When Sn3SeTeS (space group C2) is calculated with N12 (remark: doubtful: the cells may differ in a second way, such as a distortion that only some of them made, so their differences needn't come from the stated change), the V/N is 28.0 Å³/atom.

We ran MACE-MPA-0 (machine-learned potential) on TiGeSi$_{2}$O$_{8}$ (space group Immm) (-0.8% biaxial strain in the (001) plane) and found that its V/N is 8.9 Å³/atom.

In experiments on AgI (P6mm), the volume is 34.45 Å³/atom (diffraction). When silver monoiodide (AgI) (space group Cmme) is calculated with r²SCAN+D3(BJ) (remark: doubtful: it relaxed to a cell whose proportions differ from the given one's by over 8%), the V/N is 34.9 Å³/atom.

When Zr$_{2}$CoGe (space group P2$_{1}$/m) is calculated with HSEsol, the V/N is 17.2 Å³/atom.

We ran LDA on Ti2RhPtAl2 (space group P-6m2) and found that its V/N is 14.3 Å³/atom.

We ran PBEsol on RbNaMgO$_{2}$ (space group C2/c) (at 10 GPa) and found that its V/N is 13.8 Å³/atom.

We ran PBEsol on Sr$_{3}$GeO$_{5}$ (space group P$\bar{4}$3m) and found that its V/N is 16.4 Å³/atom.

We ran Stillinger-Weber (force field) on CdZn$_{3}$SeTe$_{3}$ (space group R3m) (at 2 GPa) and found that its V/N is 27.2 Å³/atom.

When titanium monoaluminide (TiAl) (space group Pnma) is calculated with HSE06, the V/N is 15.9 Å³/atom.

When CGeSi$_{4}$ (space group Imm2) is calculated with r²SCAN, the V/N is 16.8 Å³/atom.

When BaMnGa$_{2}$Ge (space group P4/mmm) (+2.4% biaxial strain in the (100) plane) is calculated with r²SCAN, the V/N is 21.7 Å³/atom.

When TiAl$_{5}$ (space group Amm2) is calculated with LDA, the V/N is 15.6 Å³/atom.

When ZrAgZn$_{2}$ (space group P4/mmm) is calculated with TM, the V/N is 17.0 Å³/atom.

We ran SG4 on BaPtZnIn (space group Cm) and found that its V/N is 25.8 Å³/atom.

Experiment gives unstrained SiC (R3m) a volume of 10.33 Å³/atom (diffraction). We ran PET-OMAD-S (machine-learned potential) on carborundum (SiC) (space group P3m1) (+3% uniaxial strain along [11-20]) and found that its V/N is 10.6 Å³/atom.

We ran r²SCAN+rVV10 on ZrRuFeSn (space group F$\bar{4}$3m) and found that its V/N is 15.7 Å³/atom.

When Ta5Nb3Pt4 (space group I4mm) is calculated with PET-OMat-S (machine-learned potential), the V/N is 17.5 Å³/atom.

When Co$_{2}$SbAsS$_{2}$ (space group P2$_{1}$) is calculated with PET-OMat-S+D3(BJ) (machine-learned potential), the V/N is 15.1 Å³/atom.

We ran rev-vdW-DF2 on ScZr2ZnN (space group P4/mmm) and found that its V/N is 17.1 Å³/atom.

We ran r²SCAN on Zr$_{5}$In (space group P$\bar{6}$2m) and found that its V/N is 23.0 Å³/atom.

We ran PET-OMAD-S (machine-learned potential) on MgAg$_{2}$Cu (space group I4/mmm) (+1.2% biaxial strain in the (110) plane) and found that its V/N is 15.8 Å³/atom.

When GdCuO$_{2}$ (space group P6$_{3}$/mmc) (at 1.5 GPa) is calculated with HSE06, the V/N is 15.9 Å³/atom.

When CaMg$_{2}$Ni$_{2}$ (space group I4/mmm) is calculated with rMS-RPBEl, the V/N is 19.6 Å³/atom.

When AgHg2BS4 (space group I-4) is calculated with PBEsol, the V/N is 20.2 Å³/atom.

We ran PET-OMat-S (machine-learned potential) on Ti$_{4}$ZnCoN$_{2}$ (space group Amm2) (-2.4% biaxial strain in the (010) plane) and found that its V/N is 11.8 Å³/atom.

When YLu$_{2}$F$_{3}$Br$_{6}$ (space group C2/m) (-1% uniaxial strain along [001]) is calculated with optB88-vdW, the V/N is 27.5 Å³/atom.

When Mg$_{3}$HfZr$_{2}$Ir$_{3}$In$_{3}$ (space group Imm2) is calculated with r²SCAN, the V/N is 17.9 Å³/atom.

As measured, unstrained VSe (P63/mmc) has a volume of 16.59 Å³/atom (diffraction). We ran r²SCAN on vanadium(II) selenide (VSe) (space group P6$_{3}$/mmc) (-2% uniaxial strain along [0001]) (remark: not the ground state) and found that its V/N is 19.1 Å³/atom.

We ran AM05 on ScAlN$_{2}$ (space group Pmmn) (+3% uniaxial strain along [100]) and found that its V/N is 10.0 Å³/atom.

We ran LDA on Sr2AgMg (space group P4/mmm) and found that its V/N is 30.1 Å³/atom.

When In$_{2}$Ga$_{5}$P$_{7}$ (space group R3m) is calculated with MACE-MPA-0+D3(BJ) (machine-learned potential), the V/N is 21.8 Å³/atom.

When AgPO3 (P21/c) is measured, the volume is 13.24 Å³/atom (293 K, diffraction). When silver(I) metaphosphate (AgPO$_{3}$) (space group C2/m) is calculated with r²SCAN, the V/N is 10.9 Å³/atom.